crystal & space group & system & theory & remark & result & lab value \\
\hline
HgCd$_{2}$ZnO$_{4}$ & P3m1 & - & MACE-MPA-0 (machine-learned potential) & - & G$_{H}$ 17.45 GPa; isotropic Young's modulus in the Voigt–Reuss–Hill (VRH) scheme 49.20 GPa; elastic stiffness constant C$_{11}$ 107.9 GPa; elastic stiffness constant C$_{12}$ 73.00 GPa; elastic stiffness constant C$_{13}$ 78.46 GPa; elastic stiffness constant C$_{33}$ 161.6 GPa & - \\
FeCoPt$_{2}$B$_{4}$ & Pm & -0.8% biaxial strain in the (100) plane & MACE-MPA-0 (machine-learned potential) & doubtful: it relaxed to a cell whose proportions differ from the given one's by over 8% & V/N 9.7 Å³/atom & - \\
lacunar spinel V$_{4}$AlS$_{8}$ & F$\bar{4}$3m & +1.12% shear strain between [001] and [110] & MACE-MPA-0 (machine-learned potential) & - & strain energy 0.327 meV/atom; shear stress 0.535 GPa & - \\
GeSe & - & free-standing 2D crystal, +0.8% biaxial strain in its plane & PBEsol & - & mean distance to the closest neighbouring atom 2.501 Å; thickness d from the bottommost to the topmost atom 2.626 Å; shortest Se nearest-neighbour distance 2.501 Å; maximum first-shell bond length around selenium 2.672 Å & - \\
HgSiNP & P3m1 & - & PET-OMat-S (machine-learned potential) & without LO-TO splitting & highest-frequency Γ mode without LO–TO splitting 921 cm^-1 & - \\
Mo$_{2}$ZrN$_{3}$ & P$\bar{3}$m1 & +2% biaxial strain in the (0001) plane, other dimensions held & PET-MAD-S 1.6 (machine-learned potential) & - & strain energy 16.60 meV/atom; avg. in-plane stress (+ = tension) 11.97 GPa & - \\
CaF2-type NiSi$_{2}$ & - & +3% uniaxial strain along [001] & PET-MAD-S 1.6 (machine-learned potential) & - & V/N 13.0 Å³/atom & unstrained NiSi2 (Fm-3m): volume 13.17 Å³/atom (diffraction) \\
cubic perovskite LaFeO$_{3}$ & - & at 6 GPa & revPBE & - & calculated band-gap energy 0.00 eV & - \\
Ga$_{2}$TeSe & P$\bar{6}$m2 & at 4 GPa & PBE+D3(BJ) & without LO-TO splitting & highest-frequency Γ mode without LO–TO splitting 313 cm^-1 & - \\
ZrO$_{2}$ & Pbcn & - & PBE & - & softest optical mode frequency at q = 0 (negative if unstable) 123.7 cm^-1 & - \\
ScBN$_{2}$ & Cm & - & PBE+D3(BJ) & - & ρ 3.457 g cm⁻³; mean distance to the closest neighbouring atom 1.703 Å; lattice constant a 13.25 Å; b 2.672 Å; c-axis lattice parameter 7.065 Å; angle between the a and c axes of the conventional cell 105.2 deg & - \\
GeHfO$_{4}$ & Cmmm & - & GW (G0W0@PBE) & - & calculated smallest valence-to-conduction band gap at the same k-point 3.035 eV & - \\
Bi$_{2}$O$_{3}$ & Fd$\bar{3}$m & - & rev-vdW-DF2 & - & bulk modulus K 39 GPa & Bi2O3 (alpha, monoclinic, P21/c): bulk modulus 85.4 GPa (powder, 300 K, high-pressure synchrotron XRD) \\
TiVO$_{4}$ & Cmmm & -3% uniaxial strain along [010] & MACE-MPA-0 (machine-learned potential) & - & V/N 10.4 Å³/atom & - \\
CoAg2Ni & Pmm2 & at 12 GPa & PBEsol & - & V/N 12.8 Å³/atom & - \\
rock-salt PbSe & - & - & LDA & - & V/N 27.0 Å³/atom & volume 28.67 Å³/atom (298 K, diffraction) \\
CrHg$_{6}$ & Fm$\bar{3}$m & - & BLYP & doubtful: it includes the strain energy of another functional's geometry & formation energy from the elements 0.26 eV/atom & - \\
Eu$_{2}$ZnGe$_{2}$O$_{7}$ & P$\bar{4}$2$_{1}$m & - & PBE+U & - & lattice constant a 8.260 Å; c-axis lattice parameter 5.408 Å & - \\
IrNiSi$_{2}$ & Pm & - & PBEsol & - & mean distance d$_{avg}$ of the 10 nearest atoms from the Ir site 2.584 Å & - \\
rock-salt AgBr & - & +1% biaxial strain in the (111) plane & AM05 & doubtful & hole eff. mass (directional harmonic avg.) 0.539 m_0 & unstrained AgBr (Fm-3m): hole mass 0.79 m_e (single crystal, polaron mass; one of two values from band anisotropy, cyclotron resonance) \\
NiAl$_{7}$ & I4/mmm & +3.6% biaxial strain in the (001) plane & LDA & - & softest optical mode frequency at q = 0 (negative if unstable) 35.87 cm^-1 & - \\
CoPt3Ge4 & Pm & -1.6% biaxial strain in the (010) plane & PBE & - & V/N 15.7 Å³/atom & - \\
Ru$_{4}$Ge$_{3}$Si & R3 & - & LAK & doubtful: the gap is so narrow that the bands may be inverted & m$_{e}$* 1.54 m_0 & - \\
GeTe & - & free-standing 2D crystal, -0.5% biaxial strain in its plane & PBE+SOC & - & calculated smallest valence-to-conduction band gap at the same k-point 0.641 eV & - \\
Sr$_{2}$ZrTiO$_{6}$ & P4mm & at 2 GPa & PET-MAD-S 1.6 (machine-learned potential) & - & V/N 13.0 Å³/atom & - \\
Ba$_{2}$ZrTiO$_{6}$ & P4/mmm & - & SevenNet-l3i5 (machine-learned potential) & - & V/N 14.3 Å³/atom & - \\
InGaSb$_{2}$ & Cm & Cm order with 39% unlike pairs & PBEsol & doubtful: it includes the strain energy of another functional's geometry & formation energy from the elements -0.08 eV/atom & - \\
HfZrRe$_{2}$Si$_{2}$ & Amm2 & - & PBEsol & - & DOS within ~0.4 eV of E$_{F}$ 0.263 states/eV per atom & - \\
YCu4Al8 & I4/mmm & +3% biaxial strain in the (001) plane & PET-OMAD-S (machine-learned potential) & - & strain energy 14.35 meV/atom; avg. in-plane stress (+ = tension) 4.917 GPa & - \\
TaNbN$_{2}$ & P321 & +1.5% uniaxial strain along [1-100] & PBE & - & DOS within ~0.4 eV of E$_{F}$ 0.121 states/eV per atom & - \\
Na$_{3}$SbAs$_{2}$Cl$_{2}$ & Fmm2 & at 3 GPa & PBEsol & - & lattice constant a 8.989 Å; b 11.51 Å; c-axis lattice parameter 6.636 Å; ρ 3.980 g cm⁻³; mean distance to the closest neighbouring atom 2.746 Å; shortest Na nearest-neighbour distance 2.767 Å & - \\
AgH4YO4 & P2/m & - & MACE-MPA-0+D3(BJ) (machine-learned potential) & - & formation energy from the elements -1.62 eV/atom & - \\